DFT results

compound  symmetry  experimental value  theory  calculated band gap [eV]
hafnium(IV) selenide (HfSe₂)  R3̄m  HfSe2 (P-3m1): band gap = 1.31 eV (20 K, transmittance and thermoreflectance)  hybrid DFT (HSE06)  1.10
KLi₅Se₃  P3m1  -  hybrid DFT (HSE06)  3.61